Cd₂ZnS₂Se (#119), biaxially strained by +0.5% in the (001) plane; PET-OMat-S (machine-learned potential) (remark: without LO-TO splitting); ω_max(Γ) 278 1/cm
LiAg₃Cl₄ (#12); MACE-MPA-0 (machine-learned potential); volume per atom 21.1 Å3/atom
Ga₄In₂N₃Sb₃ (#8); PBEsol+D3(BJ) (remark: doubtful: it includes the strain energy of another functional's geometry); E_form 0.06 eV atom⁻¹
NbFe₆Ge₆ (#191), antiferromagnetic order between adjacent (0001) planes; PBE; cell parameter a 5.033 Å; lattice constant c 8.074 Å; D_calc 8.096 g/cc; mean nearest-neighbour (NN) spacing 2.521 Å [measured: NbFe6Ge6 (P6/mmm): a = 5.013, c = 8.019 Å (300 K, powder neutron diffraction)]
TiMo3N4 (P-6m2), -0.75% biaxial strain in the (0001) plane; PBE; strain along the (0001) plane normal 0.418 %
NbNBr (#31), +1% [100] uniaxial strain; rev-vdW-DF2; DOS within ~0.2 eV of E_F 0.477 states/eV per atom; energy relative to the unstrained structure 0.981 meV/atom; stress along the uniaxial loading direction (positive for tension) 1.357 GPa
WMoO₆ (#99), biaxially strained by +1.5% in the (001) plane; PET-MAD-S 1.6 (machine-learned potential); frequency of the lowest Γ-point optical mode (negative values denote imaginary frequencies) -250.4 1/cm
Fe₇Co₅Ni₂ (#10); WC; DOS within ~0.4 eV of E_F 0.957 states/eV per atom; spin polarisation of the electronic states near the Fermi level -65.95 %; maximum local spin moment 2.719 μB
SnGe (Imm2), -1.2% biaxial strain in the (100) plane; PBEsol (remark: doubtful); DOS within ~0.2 eV of E_F 0.105 states/eV per atom
In₄GaAsSb₄ (#160); LDA; calculated band gap E_g 0.00 eV
3R-WS₂ (#160), biaxially strained by -2% in the (101̄0) plane; PBE+D3(BJ) (remark: without LO-TO splitting); ω_max(Γ) 436 1/cm [measured: unstrained WS2 (P63/mmc): highest zone-centre phonon = 438.3 cm⁻¹ (powder, 300 K, infrared reflectance)]
HgP₂ (#96); PET-OMat-S (machine-learned potential); volume per atom 23.8 Å3/atom
ScMn3Ga7 (C2); PBE; net magnetic moment μ 0.44 μB/atom
Co₂PtNi (#47); PET-OMat-S (machine-learned potential); volume per atom 12.2 Å3/atom
Mo2SSe3, sheet, -0.8% biaxial strain in its plane; HSE06@PBE (remark: doubtful); electron affinity χ 3.67 eV
stishovite (SiO₂) (#136); r²SCAN; electron effective mass m* 0.44 m0 [measured: SiO2 (amorphous): electron mass = 0.5 m_e (film, tunnelling effective mass, thermally grown thin oxide, Fowler-Nordheim tunnelling)]